compound	space group	case	measured	functional	calculated band gap Eg [eV]
K4P3Br3	Cm, monoclinic	under an applied pressure of 4.5 GPa	-	DFT-PBE	1.10
Mn2SeSO8	Amm2, orthorhombic	AFM stacking of FM (100) layers	-	PBE0	4.93
TaSbO5	Pm, monoclinic	biaxial ε∥ = +0.8%, (100) plane	-	DFT (LDA)	1.33
TiSO5	Pnma, orthorhombic	-	-	PBEsol0	4.41
Zr2CSn MAX phase	-	-	-	WC+SOC	0.00
NbW3S7Se	Pm	+2% biaxial strain in the (001) plane	-	DFT (LDA)	0.00
ordered W0.25Mo0.75N	C2/m, monoclinic	biaxial ε∥ = +1.2%, (100) plane	-	DFT-r2SCAN	0.00
rhombohedral CsGeCl3	R3m, rhombohedral	+1.5% strain along the [1-100] axis, no transverse cell relaxation	-	HSE06@PBE	2.88
WGeSi2O8	P3m1, trigonal	-	-	DFT-r2SCAN	2.70
Fe3Co2Ni	P-3m1	+2.25% biaxial strain in the (0001) plane	-	DFT-PBEsol	0.00
LaLuTaNbO8	P2, monoclinic	(010) in-plane biaxial strain of +2%, no out-of-plane cell relaxation	-	AM05	3.42
ordered In0.5Ga0.5N	P3m1, trigonal	+1% strain along the [0001] axis, no transverse cell relaxation	In0.5Ga0.5N (alloy, wurtzite, P63mc): band gap 1.75 eV (film, 295 K, optical absorption)	DFT-PBEsol	0.15